At the PBE level, hexagonal HfMoN<sub>2</sub> (space group P-6m2) (remark: doubtful: it includes the strain energy of another functional's geometry) shows a formation energy per atom of -0.99 eV atom⁻¹.
At the SevenNet-l3i5+D3(BJ) (machine-learned potential) level, orthorhombic Ge<sub>2</sub>MgO<sub>6</sub>Zn (space group Pmc2<sub>1</sub>) shows a formation energy per atom of -1.85 eV atom⁻¹.
According to PBEsol, MnZn4 (space group Im-3m) (+1% uniaxial strain along [001]) (remark: not the ground state) has a max. atomic spin moment m<sub>s</sub> of 2.776 μB, an energy difference ΔE with respect to the unstrained lattice of -0.003 meV atom⁻¹ and an axial stress under uniaxial loading (tensile positive) of -0.005 GPa.
According to PBEsol, rhombohedral AsIn<sub>2</sub>P (space group R3m) has a lattice parameter a of 4.232 Å, a cell length c of 82.93 Å, a mass density of 5.199 g/cc, a mean nearest-neighbor separation of 2.573 Å, a shortest center-to-vertex distance in the P coordination polyhedron of 2.548 Å and a longest P bond length in the first coordination shell of 2.573 Å.
When NTi (Fm-3m) is measured, the formation enthalpy is -338 kJ/mol (fcc). According to PBEsol, osbornite (NTi) has a formation energy per atom of -1.91 eV atom⁻¹.
In the lab, NTi2 (P42/mnm) shows a formation enthalpy of -397.4 kJ/mol, or -1.373 eV/atom (handbook value quoted as experimental). At the r2SCAN level, rhombohedral NTi<sub>2</sub> (space group R-3m) shows a formation energy per atom of -1.40 eV atom⁻¹.
According to PBE, trigonal In<sub>3</sub>Ni<sub>2</sub> (space group P-3m1) (-1% biaxial strain in the (0001) plane) has a calculated VBM–CBM gap of 0.00 eV.
According to SevenNet-l3i5 (machine-learned potential), cubic AgCu<sub>2</sub>Sn (space group Fm-3m) has a lowest Γ-point phonon frequency excluding acoustic modes (imaginary reported as negative) of 85.93 cm^-1.
At the r2SCAN level, SnWO5 (space group Pmc21) (-2% uniaxial strain along [001]) shows a lowest Γ-point phonon frequency excluding acoustic modes (imaginary reported as negative) of 37.86 cm^-1, a ⟨ε<sub>∞</sub>⟩ of 3.626 and a direction-averaged n(0) of 1.904.
According to r2SCAN+rVV10, rhombohedral Ga<sub>3</sub>InP<sub>4</sub> (space group R3m) has a calculated VBM–CBM gap of 1.29 eV.
At the rev-vdW-DF2 level, CdSnO2 (space group P4mm) (at 3 GPa) shows a calculated minimum direct band gap of 1.055 eV.
At the PET-OMAD-S (machine-learned potential) level, rhombohedral CdH<sub>6</sub>Pt (space group R-3) (at 3 GPa) shows a volume of 8.4 Å3/atom.
According to PBE, BiTaSe4 (space group Cmmm) has a formation energy per atom of -0.34 eV atom⁻¹.
According to PBE, tetragonal La<sub>2</sub>Na<sub>2</sub>O<sub>10</sub>Si<sub>3</sub> (space group I4/mmm) has a directional harmonic mean hole mass ⟨1/m<sub>h</sub>*⟩⁻¹ of 1.293 m_e.
At the MACE-MPA-0 (machine-learned potential) level, tetragonal CoFe<sub>4</sub>O<sub>5</sub> (space group I4/mmm) (remark: without LO-TO splitting) shows a maximum zone-center phonon frequency (no LO-TO splitting) of 409 cm^-1.
According to LDA, cubic ScZr<sub>3</sub> (space group Pm-3m) (on the lattice of CeZr3) (remark: doubtful) has a D(E<sub>F</sub>) of 1.766 states/eV per atom.
According to optB88-vdW, W3ReSe2Te6 (space group Pm) has a formation energy per atom of -0.07 eV atom⁻¹.
At the LDA level, CaCu5-type LaNi<sub>5</sub> (+0.5% biaxial strain in the (0001) plane) shows a DOS near E<sub>F</sub> (about ±0.2 eV) of 1.019 states/eV per atom, a near-E<sub>F</sub> spin polarization of -21.82 %, a max. atomic spin moment m<sub>s</sub> of 0.277 μB, an energy difference ΔE with respect to the unstrained lattice of 0.688 meV atom⁻¹ and a mean in-plane stress σ<sub>∥</sub> (positive = tensile) of 1.398 GPa.
In experiments on unstrained O5Ta2 (Pmmm), the volume is 12.73 Å³/atom (diffraction). At the PBEsol level, orthorhombic O<sub>5</sub>Ta<sub>2</sub> (space group Pmm2) (+0.5% uniaxial strain along [001]) shows a volume of 12.4 Å3/atom.
According to r2SCAN, rhombohedral N<sub>7</sub>Sc<sub>4</sub>Y<sub>3</sub> (space group R-3m) (R-3m order with 43% unlike pairs) has a volume of 12.8 Å3/atom.
At the r2SCAN level, trigonal Cd<sub>3</sub>Cu<sub>2</sub>MgO<sub>6</sub> (space group P3m1) (-0.8% biaxial strain in the (0001) plane) shows a lattice parameter a of 3.534 Å, a cell length c of 14.95 Å, a mass density of 6.002 g/cc, a mean nearest-neighbor separation of 2.049 Å, a shortest center-to-vertex distance in the Cu coordination polyhedron of 1.857 Å and a longest Cu bond length in the first coordination shell of 2.174 Å.
According to LDA, tetragonal KLiTe (space group P4/nmm) (-1.5% biaxial strain in the (001) plane) has an average electron effective mass of 0.23 m_e.
Experiment gives unstrained NbO6Pb2Sc (alloy, Pm-3m) a band gap of 3.2 eV (optical absorption edge). At the LDA level, tetragonal NbO<sub>6</sub>Pb<sub>2</sub>Sc (space group P4/mmm) (on the lattice of Ba2ScNbO6) shows a calculated minimum direct band gap of 1.471 eV.
At the PBE+D3(BJ) level, TaReSe3Te (space group #156) (at p = 3 GPa) shows a relative change in volume ΔV/V<sub>0</sub> of -5.752 %.